Calculations on ordered Ga0.5Al0.5As (space group Cm) with PBEsol yield a volume of 23 Å³ per atom.
With r2SCAN+D3(BJ), we obtain for PtPdSTe (space group R3m) a volume of 20 Å³ per atom.
Calculations on Ti2SiO6 (space group C2) with rigid-ion Morse (force field) yield a volume of 17 Å³ per atom.
Calculations on trirutile Ta2CoO6 with PET-OMat-S (machine-learned potential) yield a volume of 12 Å³ per atom. Experimentally, it has a volume of 11.43 Å³/atom (diffraction).